Formula & Symmetry & System & Theory & Remark & Theoretical band gap E$_g$ [eV] & lab value \\
\hline
zinc-blende BN(110) surface & - & 9.0 Å film & revTPSS & - & 2.35 & bulk BN (cubic, F-43m): band gap = 6.4 eV \\
Cu2InAlO4 & P-3m1 & - & DFT-r2SCAN & - & 1.03 & - \\
La & - & (0001) film, about 9 Å thick, with Ca for the outermost La & DFT-PBEsol & - & 0.00 & - \\
Li4Ag2InBi & R3m & (11-20) surface, 11.6 Å film & RPBE & - & 0.00 & - \\
CoNiSi$_4$(11$\bar{2}$0) surface & R$\bar{3}$m & 3.7 Å film & DFT (LDA) & - & 0.00 & - \\
Hf2TiSnS8 & Pm & sheet, 2 layers & HSE03 & - & 1.14 & - \\
Bi$_2$MnTe$_4$ & R$\bar{3}$m & isolated sheet, 2 layers & DFT-HSE06 & - & 1.23 & Bi2MnTe4 (R-3m): band gap = 0.06 eV (film, 2 layers, 7 eV laser ARPES) \\
Bi$_3$SbTe$_6$ & Cm & - & DFT-HSE06 & - & 0.42 & - \\
CrB-type CaSi & - & - & RPBE & - & 0.00 & - \\
NiO8ICl & R3 & - & DFT (LDA) & - & 1.03 & - \\
S$_4$SbTa & - & isolated sheet & DFT-HSE06 & doubtful: so small a gap may close between the k-points & 0.08 & - \\
α-cristobalite O$_2$Si & - & - & PBE0@PBE & - & 8.29 & O2Si (quartz, P3121): band gap = 9.0 eV (approximate) \\
GaInSSe & P$\bar{3}$m1 & - & r2SCAN+rVV10 & - & 1.02 & - \\
zinc-blende AlSb & - & - & DFT (LDA) & - & 1.13 & band gap = 1.58 eV (zincblende, 300 K) \\
ZnSb2O6 & P42/mnm & (001) surface, 14.0 Å film & DFT-PBEsol & - & 0.67 & bulk ZnSb2O6 (P42/mnm): band gap = 3.35 eV (powder, UV-vis diffuse reflectance) \\
TiNiGe2 & Pmn21 & (100) surface, 5.8 Å film & DFT-PBEsol & - & 0.00 & - \\
AlNi & P4/mmm & - & DFT-PBE & - & 0.00 & AlNi (CsCl structure, Pm-3m): band gap = 0 eV (metallic, no gap) \\
AlGaO$_3$(010) surface & Cc & 11.2 Å film & HSE06@PBE & - & 4.89 & AlGaO3 (alloy, R-3c): band gap = 6.45 eV (film, XPS energy-loss onset) \\
Cl$_6$LuY & C2 & isolated sheet, 2 layers & HSE06@PBE & - & 6.50 & - \\
As$_2$BaZn$_2$ & - & (101)-oriented film, about 8 Å thick (on the ordered crystal's own axes), with Bi for the outermost As & PW91 & - & 0.00 & - \\
zinc-blende BrCu & - & - & DFT-PBEsol & - & 0.43 & band gap = 3.0 eV (zincblende, direct, approximate) \\
Al$_2$CaSi$_2$ & - & (11$\bar{2}$0)-oriented film, about 8 Å thick, with Li for the outermost Ca & DFT-HSE06 & - & 0.00 & - \\
vacancy-ordered double perovskite Cs2PbCl6 & Fm-3m & (111) surface, 18.8 Å film & PBE0@PBE & - & 3.36 & - \\
Li$_2$S$_3$ & Cmc2$_1$ & - & rSCAN & - & 1.76 & - \\